PtF5 (platinum(V) fluoride) [C2/c] / r2SCAN+rVV10 / nearest-neighbour Pt–F distance 1.87 angstrom
ScIrPdZn [F-43m], Mössbauer hyperfine parameters of 193Ir / r2SCAN / Ir isomer shift δ (vs. Ir metal) 0.35 mm/s / electric quadrupole splitting at the iridium nucleus 0.00 mm/s
Li6V2O7 [P-1] / r2SCAN+U / heat of formation -2.38 eV/atom
Ca2ZnF6 [P2_1/c] / r2SCAN / out-of-plane hole effective mass (⊥ ab) 31 m₀
CoCu3Ga6 [P3m1] / r2SCAN / real part ε1 of the complex permittivity for 633 nm light -3.2 / imaginary permittivity ε″ at 633 nm 28
ZrPt2 [I4/mmm] / r2SCAN / orbital-resolved DOS at EF for Zr 4d (eV⁻¹ per Zr atom) 0.74 / orbital-resolved DOS at EF for Pt 5d (eV⁻¹ per Pt atom) 0.18
Na2U2HfTe6 [C2/m] / r2SCAN+rVV10 / heat of formation -1.07 eV/atom
Li2La3AmSb2O12 [P1] / r2SCAN / Js 0.27 T
Y2CF2 [P-3m1] / HSE06 / theoretical smallest direct gap 2.15 eV / theoretical band gap including spin-orbit coupling 1.95 eV
Ba6RhAu2 [P2_1/c] / r2SCAN / plasma energy 1.62 eV / rms electron group velocity at EF 2.63 ×10⁵ m/s / ρ0 × λ 52.7 ×10⁻¹⁶ Ω m² / minimum plasma energy ħω_p 1.38 eV / maximum plasma frequency 1.78 eV / electrical resistivity times electron mean free path (ρ·λ) for transport along the best axis 45.3 ×10⁻¹⁶ Ω m²
Sm2Tl [Pmmn] / r2SCAN / shear modulus G 24.4 GPa / Young modulus 63.5 GPa / Poisson's ratio σ 0.30 / crystal density 9.40 g/cm³ / B 53.2 GPa / universal anisotropy index (5G_V/GR + KV/KR − 6) 0.65
(H3O)2H2P2O6 [Pccn] / r2SCAN+rVV10 / theoretical smallest direct gap 6.58 eV
PtAuSb4 [P2_1/c] / r2SCAN / mean net atomic charge of Pt from Bader analysis -0.87 e / mean net atomic charge of Au from Bader analysis -0.67 e / mean net atomic charge of Sb from Bader analysis 0.39 e
Ta2FePdSn2 [I-42d] / r2SCAN / effective hole mass parallel to the ab plane 1.3 m₀ / c-axis hole effective mass 12 m₀
CuAl2O4 (copper(II) aluminate) [Cm] / r2SCAN+U / mean atomic volume 9.4 Å³ per atom [measured: CuAl2O4 (Fd-3m): volume 9.40 Å³/atom (diffraction)]
BaMgAgAl2 [Imm2] / r2SCAN / nearest-neighbour Ag–Al distance 2.73 angstrom / distance between nearest aluminum atoms 2.75 angstrom / nearest-neighbour Mg–Ag distance 2.76 angstrom / nearest-neighbour Ba–Al distance 3.55 angstrom